Calculated properties

formula & space group & case & method & remark & result & measured \\
\hline
BeZn3S4 & I-42m & (100) surface, 10.5 Å film & HSE06 & - & ionization potential 7.06 eV & - \\
HfZrIn2N4 & Imma & - & PBEsol & - & formation energy from the elements -0.79 eV per atom & - \\
orthorhombic RuW$_{5}$Ta$_{6}$(001) surface & Immm & 13.6 Å thick layer & PBEsol & - & surface energy 3.30 J m⁻² & - \\
InSnBr3 & R3c & Mn substituting for In, 1 in 6 & LDA & doubtful: the moment doesn't fit the electron count, so bands are partly filled on this k-mesh & total spin moment per cell 4.633 Bohr magnetons; maximum site-projected spin moment 4.420 Bohr magnetons & - \\
EuRhAl4Si2 & P4/mmm & Ir substituting for Rh, 1 in 4 & PBEsol & - & substitution energy E$_{sub}$ -0.05 eV & - \\
gamma-trititanium pentoxide & - & $\mathrm{B_{O}}$ center (site 1 of 3), 1 out of 20 & SevenNet-0 (machine-learned potential) & - & substitution energy E$_{sub}$ 6.56 eV & - \\
Mn3Sb & - & (111) film, about 9 Å thick & rMS-RPBEl & - & N(E) within ~0.2 eV of E$_{F}$ 0.695 states/eV per atom; spin polarization ratio near the Fermi energy -8.71 %; maximum site-projected spin moment 2.980 Bohr magnetons & - \\
monoclinic VH$_{4}$O$_{2}$Cl$_{2}$ & C2/m & - & HSE06 & not the ground state & maximum site-projected spin moment 2.222 Bohr magnetons & - \\
orthorhombic hafnium pentatelluride & Cmcm & $\mathrm{Sc_{Hf}}$ center, 1 out of 6 & HSE06 & - & theoretical electronic gap between occupied and empty levels 0.000 eV & - \\
Ba2Ga2Al2Se5S3 & P1 & - & PBEsol & - & shear sound speed (polycrystalline) 2.020 km s⁻¹; elastic-constant Debye temperature T$_{D}$ 223.4 K & - \\
rhombohedral WTaS$_{4}$ & R3m & $\mathrm{Bi_{S}}$ center (site 4 of 4), 1 out of 16 & HSE12s & - & N(E) within ~0.4 eV of E$_{F}$ 0.185 states/eV per atom & - \\
Ga2BiSbS4 & P2/m & - & PET-OMat-S (machine-learned potential) & - & cell volume per atom 23.7 A^3/atom & - \\
r-Al$_{2}$Ti & - & $\mathrm{Ge_{Al}}$ center (next to 6 Al and 6 Ti), 1 out of 16 & SevenNet-0 (machine-learned potential) & - & substitution energy E$_{sub}$ -0.25 eV & - \\
trigonal GaAgP$_{2}$Se$_{6}$ & P-31c & - & PET-OMat-S+D3(BJ) (machine-learned potential) & - & cell volume per atom 23.1 A^3/atom & volume 23.44 Å³/atom (diffraction) \\
monoclinic Al$_{2}$GaIn$_{4}$N$_{7}$ & Cm & $\mathrm{V_{In}}$[0] center (site 4 of 4), 28-atom supercell & PBEsol & - & total spin moment per cell 3 Bohr magnetons; maximum site-projected spin moment 0.522 Bohr magnetons & - \\
hexagonal Co$_{3}$Ir(11-20) surface & P-6m2 & 5.2 Å thick layer & PBEsol & - & surface energy 2.91 J m⁻² & - \\
cubic CoTaSi & F-43m & $\mathrm{Nb_{Ta}}$ center, 1 out of 8 & DD-r2SCANH & - & theoretical largest energy gap near the Fermi level 1.714 eV; theoretical electronic gap between occupied and empty levels 1.714 eV & - \\
orthorhombic Pt$_{3}$NiCo$_{4}$W$_{4}$Ti$_{4}$ & Immm & - & PBEsol & - & formation energy from the elements -0.28 eV per atom & - \\
tetragonal MoW$_{2}$Ta(110) surface & P4mm & 4.5 Å thick layer & PBEsol & - & surface energy 3.28 J m⁻² & - \\
NaGaGeS4 & I-4 & Fe substituting for Ge, 1 in 4 & r2SCAN & - & substitution energy E$_{sub}$ 1.00 eV & - \\
ScSeS & P21 & (100) surface, 14.7 Å film & WC & doubtful: it includes the strain energy of another functional's geometry & surface energy 0.72 J m⁻² & - \\
orthorhombic WV$_{3}$O$_{8}$ & Immm & - & PBEsol & - & cell volume per atom 10.1 A^3/atom & - \\
tetragonal Cu$_{4}$AuSc$_{5}$(101) surface & P4/mmm & 12.7 Å thick layer & HSE06 & - & theoretical band gap 0.00 eV & - \\
tetragonal RhIr$_{9}$Nb$_{2}$ & P4/mmm & $\mathrm{Au_{Ir}}$ center (site 2 of 4), 11.1% Au-doped & r2SCAN & - & cell parameter a 3.890 angstrom; c lattice constant 11.77 angstrom; avg. dopant–NN distance (12 neighbors) 2.807 angstrom; relative variation of the volume per atom 1.667 % & - \\
rhombohedral AlGa$_{4}$N$_{2}$P$_{3}$(11-20) surface & R3m & 3.6 Å thick layer & r2SCAN+SOC & doubtful: it includes the strain energy of another functional's geometry & surface energy 0.45 J m⁻² & - \\
Pt2NiAgAl6 & P3m1 & - & EAM (force field) & - & C11 39.96 GPa; C12 105.4 GPa; C13 56.81 GPa; C33 132.8 GPa; C44 -5.19 GPa & - \\
hexagonal Mo$_{2}$TaCN$_{2}$(11-20) surface & P-6m2 & 4.3 Å thick layer & HISS & doubtful: it includes the strain energy of another functional's geometry & surface energy 3.49 J m⁻² & - \\
monoclinic CdCaI$_{4}$ & C2/m & 2D form, 1 layer thick & HSE06+D3 & - & conduction band minimum below the vacuum level 3.75 eV & - \\
monoclinic Al$_{3}$Ga$_{4}$InP$_{8}$ & Pm & $\mathrm{Ge_{Ga}}$ center (site 3 of 3), 1 out of 8 & MS0 & doubtful: it includes the strain energy of another functional's geometry & substitution energy E$_{sub}$ 1.81 eV & - \\
orthorhombic MnNa$_{2}$Br$_{2}$Cl$_{2}$ & Pmm2 & - & HSE06 & - & cell volume per atom 27.2 A^3/atom & - \\
AuTa & - & slab cut parallel to the (101) plane, slab thickness ca. 8 Å, Miller indices {221} in the underlying cubic lattice, Cu substitution at the outermost Au positions & r2SCAN & - & electron work function 4.26 eV & - \\
monoclinic CoSBr & C2/m & - & r2SCAN+rVV10 & - & formation energy from the elements -0.63 eV per atom & - \\